{"compound": "ordered LiCl0.8Br0.2", "space_group": "Immm", "method": "PET-OMAD-S (machine-learned potential)", "average volume per atom [Å³ per atom]": 17.0}
{"compound": "ordered W0.5Mo1.5N", "space_group": "Imm2", "method": "r²SCAN+rVV10", "average volume per atom [Å³ per atom]": 12.1}
{"compound": "BaPbS2", "space_group": "R-3m", "method": "PET-OMAD-S (machine-learned potential)", "average volume per atom [Å³ per atom]": 28.9}
{"compound": "Sc2InN3", "space_group": "I4/mmm", "method": "GGA-PBE", "average volume per atom [Å³ per atom]": 12.1}
{"compound": "Ag2Cu3InSn2", "space_group": "Pm", "method": "GGA-PBE", "average volume per atom [Å³ per atom]": 18.6}
{"compound": "zinc-blende HgSe", "space_group": "F-43m", "system": "+4.5% biaxial strain in the (001) plane", "method": "PET-OMAD-S (machine-learned potential)", "average volume per atom [Å³ per atom]": 29.2, "measured": "unstrained HgSe (F-43m): volume = 28.15 Å³/atom (diffraction)"}
{"compound": "GeSi5", "space_group": "P3m1", "method": "LDA", "average volume per atom [Å³ per atom]": 19.9}
{"compound": "In2AlN3", "space_group": "P-3m1", "method": "GGA-PBEsol", "average volume per atom [Å³ per atom]": 11.1}
{"compound": "CrTiHfN3", "space_group": "P3m1", "system": "uniaxial strain ε = +1.2% along [0001]", "method": "SevenNet-l3i5 (machine-learned potential)", "average volume per atom [Å³ per atom]": 10.1}
{"compound": "ordered MoS1.5Te0.5", "space_group": "P3m1", "method": "r²SCAN+D3(BJ)", "average volume per atom [Å³ per atom]": 19.5}
{"compound": "MnFe", "space_group": "P4/mmm", "system": "-4.5% biaxial strain in the (100) plane", "method": "LDA", "remark": "doubtful", "average volume per atom [Å³ per atom]": 9.3}
{"compound": "Bi2TiAlO6", "space_group": "P4/mmm", "method": "GGA-PBEsol", "average volume per atom [Å³ per atom]": 11.5}
{"compound": "NaCoZrF7", "space_group": "Cmcm", "method": "PBE+U", "average volume per atom [Å³ per atom]": 14.1}
{"compound": "L12 Pt3Al", "method": "GGA-PBE", "average volume per atom [Å³ per atom]": 15.0}
{"compound": "CO2", "space_group": "P3221", "system": "at 9 GPa", "method": "GGA-PBEsol", "average volume per atom [Å³ per atom]": 6.9, "measured": "CO2 (Pa-3) at ambient pressure: volume = 14.82 Å³/atom (150 K, diffraction)"}
{"compound": "CuIn", "space_group": "Pm-3m", "method": "PBE+D3", "average volume per atom [Å³ per atom]": 17.3}
{"compound": "Al3As2Sb", "space_group": "P3m1", "method": "PET-OMat-S (machine-learned potential)", "average volume per atom [Å³ per atom]": 25.7}
{"compound": "TiMoCN", "space_group": "P3m1", "system": "-1.2% biaxial strain in the (10-10) plane", "method": "PET-OMAD-S (machine-learned potential)", "average volume per atom [Å³ per atom]": 9.8}
{"compound": "TiBiLa2O6", "space_group": "R3", "method": "CHGNet 0.3.0 (machine-learned potential)", "average volume per atom [Å³ per atom]": 16.0}
{"compound": "SnSi2O6", "space_group": "C2", "system": "uniaxial strain ε = +0.5% along [100]", "method": "MACE-MPA-0+D3(BJ) (machine-learned potential)", "average volume per atom [Å³ per atom]": 14.1}
{"compound": "Mg2HgSeTe2", "space_group": "P3m1", "method": "GGA-PBEsol", "average volume per atom [Å³ per atom]": 31.4}
{"compound": "ordered Ga0.75Al0.25P", "space_group": "P3m1", "method": "GFN1-xTB (tight binding)", "average volume per atom [Å³ per atom]": 22.2}
{"compound": "Mn2AuIn", "space_group": "P4/mmm", "system": "+1% biaxial strain in the (110) plane", "method": "GGA-PBE", "average volume per atom [Å³ per atom]": 17.5}
{"compound": "SrHfCO", "space_group": "R3m", "system": "-0.8% biaxial strain in the (0001) plane", "method": "GGA-PBE", "average volume per atom [Å³ per atom]": 15.0}